Crystal  Space group  Case  Method  Volume [Å³/atom]  experiment
MgCd3S3Se  #156  +2.4% biaxial strain in the (0001) plane  r²SCAN  26.2  -
RbNaAg2Te2  #164  -  vdW-DF3-opt2  29.1  -
hcp Ag  P63/mmc  +2% biaxial strain in the (11-20) plane  HSE  18.1  unstrained Ag (P63/mmc): volume 17.81 Å³/atom (diffraction)
Ti8Mo2NiPt  #139  -0.75% biaxial strain in the (100) plane  r²SCAN  15.6  -
KAuS  Cmcm  -  PBEsol+D3(BJ)  24.3  volume 26.89 Å³/atom (diffraction)
antifluorite magnesium silicide  -  -  PET-OMAD-S (machine-learned potential)  21.1  volume 21.22 Å³/atom (diffraction)
MgAs2  I4122  -  DFT-LDA  22.9  -
VTiCN  #109  -  mBEEF  9.2  -
Ag3Zn  #139  -  GGA-PBEsol  16.0  -
Sc2Co3Ga  #166  +0.5% uniaxial strain along [1-100]  GGA-PBEsol  13.6  -
cupric oxide (CuO)  #131  -2.4% uniaxial strain along [100]  DFT-LDA  10.1  unstrained CuO (C2/c): volume 9.85 Å³/atom (diffraction)
MgScPdZn  #44  -  GGA-PBEsol  16.9  -
CsGeSbI6  P312  at 3 GPa  MACE-MPA-0 (machine-learned potential)  41.3  -
PdCo8  #139  -  HISS  12.6  -
Hg2Zn4S3Se3  #156  -2% uniaxial strain along [0001]  PET-OMAD-S (machine-learned potential)  22.5  -
ZrAuIn2  #123  -  SCAN  20.2  -